First-principles data

[r2SCAN] SrCdBi2 [I4/mmm]: volume = 31.8 Å³/atom
[r2SCAN+rVV10] CaLa2GeCl4 [R-3m]: formation energy = -2.28 eV/atom
[r2SCAN] Na3Ir(NO2)6 [R-3m]: net magnetic moment = 0.00 μB/atom
[r2SCAN] K3Sc2V3O12 [P2_13]: theoretical band gap = 3.76 eV
[r2SCAN] LiCl [P6_3/mmc]: volume = 19.6 Å³/atom; vs measured: LiCl (Fm-3m): volume = 17.00 Å³/atom (diffraction)
[r2SCAN+rVV10] LiIn2PS2 [P-4m2]: formation energy = -0.86 eV/atom
[HSE06] RbAuCrO4 [Cmcm]: theoretical band gap = 2.19 eV
[r2SCAN] LiMg2Ga [P6_3/mmc]: net magnetic moment = 0.00 μB/atom
[r2SCAN+rVV10] CsAsO2 [P2_12_12_1]: formation energy = -1.66 eV/atom
[HSE06] thoreaulite (SnTa2O6): theoretical least direct gap = 3.05 eV
[r2SCAN+rVV10] TaOICl [C2/m], temperature: 300: lattice thermal conductivity in r2SCAN with dispersion forces at 300 K in the best direction = 17.6 W/(m K), lattice thermal conductivity in its worst direction at 300 K by the Boltzmann equation in r2SCAN = 0.84 W/(m K), ratio of the lattice thermal conductivity in r2SCAN with dispersion forces at 300 K in the best direction to that in the worst = 21.0, mean lattice thermal conductivity with one isotope of each element at 300 K by the Boltzmann equation in r2SCAN = 10.47 W/(m K), mean width of the phonons, as a share of their frequency, in r2SCAN with dispersion forces at 300 K = 1.3 %, share of the lattice thermal conductivity that is tunnelling between modes at 300 K by the Boltzmann equation in r2SCAN = 1 %
[r2SCAN] Ba3Sr2Ge3 [Fmm2]: density = 4.62 g/cm³, energy above competing phases = 29 meV/atom, cohesive energy = 3.32 eV/atom, states at Fermi level = 0.11 per eV per atom
[r2SCAN+rVV10] Tl2TiO3 [P-1]: volume = 18.2 Å³/atom
[r2SCAN+rVV10] Sr2CaMgSn2 [P4_2/nmc]: density-of-states mass of the electrons = 1.06 mₑ, electron mass in the lightest direction = 0.38 mₑ, electron mass in the heaviest direction = 0.40 mₑ, electrons' distance to the next band at their edge = 0.25 eV, density-of-states mass of the holes = 1.61 mₑ, hole mass in the lightest direction = 0.28 mₑ
[r2SCAN] TlBO3 [R-3c]: shear modulus = 45 GPa, Young's modulus = 122 GPa
[r2SCAN+U] Li2TiO3 [C2/c]: net magnetic moment = 0.00 μB/atom
[HSE06] BaSrMg4N4 [P-3m1]: theoretical band gap = 1.96 eV
[PBEsol] KCaF3 [R3c]: theoretical least direct gap = 6.70 eV; vs measured: KCaF3 (Pnma): band gap = 10.86 eV
[r2SCAN] Nd2VO4(PO4) [Pc]: volume = 12.8 Å³/atom
[PBEsol with the coupling to phonons] ZrNbC2 [P63/mmc]: Sommerfeld coefficient γ = 13.05 mJ/(mol K²)
[r2SCAN, averaged at 300 K] Pb2GaTaO6 [R3]: mean hole mass = 0.66 mₑ
[r2SCAN+rVV10, for the best-conducting or the mean polarisation] LuHf2Ru3Si3 [Amm2], wavelength: 633, thickness: 10 (remark: above a zero of ε1 at 1.79 eV that is too damped to count): energy of the lowest plasmon for the best-conducting or the mean polarisation = 19.62 eV
[r2SCAN] InMo6S8 [R-3]: volume = 18.6 Å³/atom
[r2SCAN] Nb3N4 [P6_3/m]: density = 5.93 g/cm³, energy above competing phases = 195 meV/atom, cohesive energy = 6.51 eV/atom, states at Fermi level = 0.56 per eV per atom
[phonons alone in r2SCAN, at 300 K] HfGeS [P4/nmm]: mean free path of electrons at 300 K in r2SCAN = 19.0 nm
[r2SCAN] CaZnOS [P63mc]: formation energy = -2.10 eV/atom
[a learned potential, quasi-harmonic to first order, on a structure that the potential relaxed and DFT didn't] Nd4N3H [Pm-3m]: thermal expansion along c at 300 K by a learned potential = 9.5 10⁻⁶/K
[HSE06] Be2AlTe2Cl3 [C2]: theoretical band gap = 4.36 eV
[r2SCAN] LiNbAs [Pnma]: density = 6.38 g/cm³, cohesive energy = 4.24 eV/atom, states at Fermi level = 0.285 per eV per atom
[rev-vdW-DF2] Ba3HgTe2F4 [I-4m2]: theoretical band gap = 1.25 eV
[r2SCAN] LaB2N2 [Cmmm]: theoretical band gap = 0.00 eV
[r2SCAN+rVV10] Cr2Se3 [R-3c]: density = 5.72 g/cm³, energy above competing phases = 13 meV/atom, cohesive energy = 3.94 eV/atom; vs measured: Cr2Se3 (M (monoclinic, I2/m), C2/m): density = 5.8 g/cm³; Cr2Se3 (phase not stated): cohesive energy = 3.47 eV per atom (heats of formation)